First-principles data

Calculations on Sc$_4$Rh$_2$AuCu [#166] with DFT-r2SCAN yield a lattice parameter a of 4.612 Å, a c of 22.64 Å, a calculated density of 7.720 g/cm³, a mean nearest-neighbor separation of 2.776 Å and a shortest interatomic distance of 2.765 Å.

With DFT-r2SCAN, we obtain for a Sn-on-Ga substitution (Sn$_{\mathrm{Ga}}$) in YCu$_3$Ga$_2$ [#191] (1 in 12) a lattice parameter a of 5.282 Å, a c of 3.945 Å, an average distance from the impurity site to the 6 nearest atoms of 2.573 Å and a volume change per atom of 1.604 %.

Calculations on a Cd-on-Hg substitution (Cd$_{\mathrm{Hg}}$) (site 2 of 3) in Hg$_3$Zn$_3$SeTe$_5$ [#6] (1 in 6) with DFT-r2SCAN yield a lattice parameter a of 6.274 Å, a b-axis length of 4.428 Å, a c of 13.28 Å, an average distance from the impurity site to the 4 nearest atoms of 2.805 Å and a volume change per atom of -0.042 %.

Calculations on Ti$_2$NbB$_4$ [#71] with DFT-r2SCAN yield a lattice parameter a of 3.061 Å, a b-axis length of 3.286 Å, a c of 13.82 Å, a calculated density of 5.541 g/cm³, a mean nearest-neighbor separation of 2.037 Å and a shortest interatomic distance of 1.793 Å.

Calculations on Y$_6$Ge$_2$SbSe$_3$ [#2] with DFT-r2SCAN yield a lattice parameter a of 4.174 Å, a b-axis length of 8.371 Å and a c of 9.327 Å.

With DFT-r2SCAN, we obtain for InGa4Sb5 [Imm2] a lattice parameter a of 4.397 Å, a b-axis length of 21.99 Å, a c of 6.214 Å, a calculated density of 5.540 g/cm³, a mean nearest-neighbor separation of 2.672 Å and a shortest interatomic distance of 2.656 Å.

With DFT-r2SCAN, we obtain for Cu substituting for Rh in A15 Cr3Rh [Pm-3n] (1 in 8) a lattice parameter a of 4.582 Å, an average distance from the impurity site to the 12 nearest atoms of 2.502 Å and a volume change per atom of -0.772 %.

Calculations on HfTe5 [Cmcm] with r²SCAN+rVV10 yield a lattice parameter a of 4.000 Å, a b-axis length of 14.73 Å and a c of 13.66 Å. Measurements on it find a = 3.964, b = 14.443, c = 13.684 Å (10 K, powder diffraction, on the paper's own axes).

With DFT-r2SCAN, we obtain for a Ta-on-Ti substitution (Ta$_{\mathrm{Ti}}$) in Ti$_8$Co$_2$PdSb$_4$ [#5] (1 in 16) a lattice parameter a of 11.47 Å, a b-axis length of 10.35 Å, a c of 4.921 Å, an average distance from the impurity site to the 2 nearest atoms of 2.579 Å and a volume change per atom of 0.138 %.

With DFT-PBEsol, we obtain for a (001) thin film of Fe$_2$Pt (about 11 Å thick) a lattice parameter a of 3.687 Å, a b-axis length of 3.687 Å, a mean nearest-neighbor separation of 2.542 Å and a thickness d from the bottommost to the topmost atom of 9.254 Å.

With DFT-HSE06, we obtain for a Se-on-As substitution (Se$_{\mathrm{As}}$) in Cs$_2$NiAs$_2$ [#15] (1 in 12) a lattice parameter a of 7.327 Å, a b-axis length of 14.65 Å, a c of 6.102 Å, an average distance from the impurity site to the 3 nearest atoms of 2.581 Å and a volume change per atom of -0.107 %.

Calculations on In$_2$SnBi$_2$ [#12] with DFT-PBEsol yield a lattice parameter a of 9.506 Å, a b-axis length of 5.592 Å and a c of 11.43 Å.

With DFT-r2SCAN, we obtain for a vanadium-on-Ti substitution in anti-rutile Ti$_2$N (6.25% V) a lattice parameter a of 4.919 Å, a c of 3.013 Å, an average distance from the impurity site to the 3 nearest atoms of 2.027 Å and a volume change per atom of -0.975 %.

Calculations on Ag$_2$Cu [#156] with DFT-r2SCAN yield a lattice parameter a of 2.826 Å and a c of 20.14 Å.

With DFT-r2SCAN, we obtain for a Ga-on-Ge substitution (Ga$_{\mathrm{Ge}}$) (site 3 of 3) in K$_2$Cu$_3$Ge$_5$O$_{14}$ [#2] (1 in 5) a lattice parameter a of 6.183 Å, a b-axis length of 7.197 Å, a c of 7.828 Å, an average distance from the impurity site to the 4 nearest atoms of 1.833 Å and a volume change per atom of -0.731 %.

With DFT-r2SCAN, we obtain for a Ni-on-Pd substitution (Ni$_{\mathrm{Pd}}$) in PdCu$_7$ [#225] (1 in 4) a lattice parameter a of 7.223 Å, an average distance from the impurity site to the 12 nearest atoms of 2.508 Å and a volume change per atom of -1.433 %.